Within HSE06, Bi2Ge2O7 (space group C2/m) is found to have a calculated energy band gap of 3.2 eV.
PtSrO3 (space group Cmcm) was studied in PBEsol (remark: doubtful), where its hole effective mass (harmonic mean over directions) equals 1.753 m_e.
Within r2SCAN, PbMgS2 (space group P3m1) (at 2 GPa) is found to have a V/N of 27 Å3/atom.
Within rMGGAC, post-aragonite CaCO3 (external pressure of 2 GPa) is found to have a calculated energy band gap of 5.3 eV.
Within BEEF-vdW, B7N5P2 (space group R3m) (-1.5% (11-20) biaxial strain) is found to have a DOS within ~0.4 eV of EF of 0.047 states/eV per atom.
YbSb2O4I (space group P4/mmm) was studied in MACE-MPA-0 (machine-learned potential), where its shear modulus (VRH average) equals 18.26 GPa, its Hill Young's modulus EH equals 49.63 GPa, its second-order elastic constant C11 equals 126.5 GPa, its second-order elastic constant C12 equals 92.23 GPa, its second-order elastic constant C13 equals 27.15 GPa and its second-order elastic constant C33 equals 59.24 GPa.
HfSnPt2Se8 (space group C2/m) was studied in rev-vdW-DF2, where its calculated energy band gap equals 0.0 eV.
Within r2SCAN, CoIr9Ru2 (space group P4/mmm) (external pressure of 1.5 GPa) is found to have a DOS within ~0.4 eV of EF of 0.919 states/eV per atom, a DOS spin polarization near EF of -2.54 % and a largest atomic spin magnetic moment of 1.977 μ_B.
RhZnTe (space group F-43m) was studied in SevenNet-l3i5 (machine-learned potential), where its V/N equals 19 Å3/atom.
Within HISS, Y2PtZn (space group P4/mmm) is found to have a calculated energy band gap of 0.0 eV.
Within HSE06, In2Si2O7 (space group Fd-3m) ((001) plane strained biaxially by +2%, remaining dimensions unchanged) (remark: doubtful: two programs disagree under PBEsol) is found to have a strain energy of 14.08 meV atom⁻¹.
PtCo6Ir (space group P-6m2) was studied in PBEsol+SOC, where its calculated energy band gap equals 0.0 eV.
Pd2Ba2SeS3 (space group P-1) was studied in PBEsol, where its V/N equals 25 Å3/atom.
La2NiZnO6 (space group C2/m) was studied in HSE06, where its calculated direct band gap equals 2.681 eV.
PtFeB2 (space group Amm2) was studied in LDA, where its calculated energy band gap equals 0.0 eV.
Within vdW-DF3-opt1, NbGeAs (space group P4/nmm) is found to have a DOS within ~0.2 eV of EF of 0.320 states/eV per atom.
In experiments on C10H22Cl4Se2Sn (C2/c) at ambient pressure, the volume is 11.67 Å³/atom (120 K, diffraction). C10H22Cl4Se2Sn (space group C2/c) (external pressure of 0.5 GPa) was studied in rVV10, where its V/N equals 11 Å3/atom.
Within r2SCAN+D3(BJ), SnW2S5Te (space group Cm) is found to have an enthalpy of formation of -0.5 eV per atom.
NbRuCoTi (space group F-43m) was studied in PBEsol (remark: not the ground state), where its V/N equals 14 Å3/atom.
FeMoTi6 (space group I4/mmm) was studied in PET-OMat-S (machine-learned potential), where its V/N equals 16 Å3/atom.
Within SevenNet-0 (machine-learned potential), Pt4ScBa3 (space group P4/mmm) is found to have an enthalpy of formation of -0.8 eV per atom.
Cu2Nb (space group P6/mmm) was studied in BLYP (remark: without LO-TO splitting), where its highest Γ-point phonon frequency equals 232 cm⁻¹.
Within HSE06, Ba2CdPBi (space group Cmc21) is found to have a calculated energy band gap of 0.9 eV.
MoTa2Ti (space group F-43m) was studied in rMS-RPBEl, where its enthalpy of formation equals 0.0 eV per atom.
Al3N2As (space group Cmc21) was studied in TM, where its V/N equals 13 Å3/atom.
Pd3Cd4 (space group Immm) was studied in PBEsol, where its V/N equals 17 Å3/atom.
CdZnMg4O6 (space group C2) (-1% axial strain in the [010] direction) was studied in PBEsol, where its hole effective mass (harmonic mean over directions) equals 0.917 m_e, its strain energy equals 0.867 meV atom⁻¹ and its σ (uniaxial, tension positive) equals -2.470 GPa.
Within PBEsol, GdF3 (space group P63/m) is found to have a second-order elastic constant C44 of 46.10 GPa, a Voigt-Reuss-Hill Poisson ratio ν_VRH of 0.294, a polycrystalline P-wave velocity of 4.183 km s⁻¹, an aggregate shear-wave velocity VS of 2.259 km s⁻¹ and a Debye temperature (elastic) of 312.0 K.
Within HSE06, TaCo5Al4 (space group P4/mmm) (at 12 GPa) is found to have a DOS within ~0.2 eV of EF of 0.164 states/eV per atom.
Ga2NbHf2 (space group P4/mbm) was studied in r2SCAN, where its second-order elastic constant C33 equals 204.3 GPa, its second-order elastic constant C44 equals 112.4 GPa, its Voigt-Reuss-Hill Poisson ratio ν_VRH equals 0.240, its polycrystalline P-wave velocity equals 4.976 km s⁻¹, its aggregate shear-wave velocity VS equals 2.911 km s⁻¹ and its Debye temperature (elastic) equals 364.7 K.
AlAgCo (space group P3m1) was studied in PBEsol+SOC, where its DOS within ~0.2 eV of EF equals 0.676 states/eV per atom, its largest atomic spin magnetic moment equals 1.790 μ_B and its highest atom-resolved orbital moment mL in absolute value equals 0.127 μ_B.
TaMoIr2Co4 (space group Cmmm) was studied in PBEsol, where its longest Co bond length in the first coordination shell equals 2.635 angstrom.